According to DFT (r2SCAN), W4N3 (space group Cmmm, #65) has an atomic volume of 11 Å^3/atom. At the DFT (PBEsol) level, Zr2N2Te (space group Immm, #71) (biaxially strained by +3% in the (001) plane) shows an atomic volume of 20 Å^3/atom. According to MACE-MPA-0 (machine-learned potential), InB7P6As2 (space group P3m1, #156) has an atomic volume of 14 Å^3/atom. According to DFT (r2SCAN), Cu2Pd4YSi (space group R-3m, #166) (biaxially strained by +0.75% in the (0001) plane) has an atomic volume of 15 Å^3/atom. According to DFT (LDA), GaNi9Sc2 (space group P4/mmm, #123) (remark: doubtful) has an atomic volume of 11 Å^3/atom. According to rVV10, C8H5IN4 (space group P-1, #2) (P = 3 GPa) has an atomic volume of 10 Å^3/atom. At the hybrid DFT (HSE06) level, Pt2SrP2 (space group I4/mmm, #139) shows an atomic volume of 18 Å^3/atom. According to WC, chalcopyrite GaAgSe2 (P = 4 GPa) has an atomic volume of 23 Å^3/atom. Experiment gives GaAgSe2 (I-42d) at ambient pressure a volume of 24.26 Å³/atom (diffraction). At the PET-OMat-S (machine-learned potential) level, Ba3NiO4 (space group R-3c) (-1% uniaxial strain along [0001]) shows an atomic volume of 19 Å^3/atom. According to DFT (r2SCAN), Ti5As3 (space group P63/mcm, #193) has an atomic volume of 16 Å^3/atom. According to DFT (PBEsol), IrO3 (space group R-3c, #167) has an atomic volume of 11 Å^3/atom. At the PET-OMat-S (machine-learned potential) level, Au4PtCr3 (space group P2/m, #10) (uniaxially strained by -1.2% along [100]) shows an atomic volume of 17 Å^3/atom.